RaAs2O6 (P-31m) was studied in HSE06, where its calculated bandgap equals 5.2 eV. the CdBiS₂Cl(100) surface (C2/m) (film 12.7 angstroms in thickness) was studied in HSE06, where its calculated bandgap equals 1.6 eV. A (100)-oriented film of YMnSiN (roughly 7 angstroms thick, using the ordered phase's crystallographic axes, outermost manganese atoms replaced by iron) was studied in PBEsol, where its calculated bandgap equals 0.0 eV. The (010) surface of YRhGa (Pnma) (6.4 Å film) was studied in r2SCAN, where its calculated bandgap equals 0.0 eV. SrRuIrSi₂ (I4̄m2) was studied in HSE06, where its calculated bandgap equals 0.0 eV. dimolybdenum carbide (P3̄1m) was studied in HSE06, where its calculated bandgap equals 0.0 eV. In experiments on Mo2C (phase not stated), the band gap is 0 eV (a metal, no gap). Fe2P2O7 (C2/m) was studied in GW (G0W0 from r2SCAN) (remark: doubtful: the run may have ended in a false, metastable or unconverged electronic or spin state), where its calculated bandgap equals 2.3 eV. NaAuC₂ (P4/mmm) was studied in rev-vdW-DF2, where its calculated bandgap equals 1.2 eV. Within HSE06, IrCo₂NiGa₄ (R3̄m) is found to have a calculated bandgap of 0.0 eV. Within HISS, the LaSc₅Al₄(101) surface (P4/mmm) (film 13.2 angstroms in thickness) is found to have a calculated bandgap of 0.0 eV. A (110)-oriented film of strontium pyrovanadate (roughly 12 angstroms thick, using the ordered phase's crystallographic axes) was studied in HISS, where its calculated bandgap equals 5.7 eV. Within HSE12s, Ruddlesden–Popper NaLaTiO₄ is found to have a calculated bandgap of 4.7 eV. Sr2NiSbO6 (Fm-3m) was studied in PBEsol, where its calculated bandgap equals 0.0 eV. Within r2SCAN, a (010)-oriented film of cadmium germanium nitride (roughly 14 angstroms thick, using the ordered phase's crystallographic axes) is found to have a calculated bandgap of 1.4 eV. silver(II) oxide (P4₂/mmc) was studied in HSE06, where its calculated bandgap equals 0.0 eV. Measurements on AgO (P21/c) find a band gap of 1.1 eV (upper end of a quoted experimental range). Within PBEsol, orthorhombic gadolinium nickelate is found to have a calculated bandgap of 0.0 eV. Within HSE06, rubidium manganese bromide (P6₃/mmc) (remark: not the ground state) is found to have a calculated bandgap of 3.8 eV. Within PBEsol, the (001) surface of TaIr2 (I41/amd) (12.0 Å film) is found to have a calculated bandgap of 0.0 eV. NpI3 (P63/m) was studied in optPBE-vdW (remark: not the ground state), where its calculated bandgap equals 0.3 eV. Within r2SCAN, KAu₂PSe₄ (I222) is found to have a calculated bandgap of 1.3 eV. A (010)-oriented film of AuAsTe (roughly 8 angstroms thick, using the ordered phase's crystallographic axes) was studied in HSE06, where its calculated bandgap equals 0.0 eV. Within HSE06, the nickel bismuthide(100) surface (Cmcm) (film 9.2 angstroms in thickness) is found to have a calculated bandgap of 0.0 eV. Measurements on bulk NiBi (B8_1, P63/mmc) find a band gap of 0 eV (a metal, no gap). the barium titanate(110) surface (C2/c) (film 15.1 angstroms in thickness) was studied in optPBE-vdW, where its calculated bandgap equals 3.5 eV. Measurements on bulk BaTiO3 (P4mm) find a band gap of 3.55 eV (polycrystal, optical band gap). A 2D form of cadmium iodide (P3̄m1) (3L) was studied in LDA, where its calculated bandgap equals 2.3 eV. Measurements on bulk CdI2 (phase not stated) find a band gap of 3.5 eV.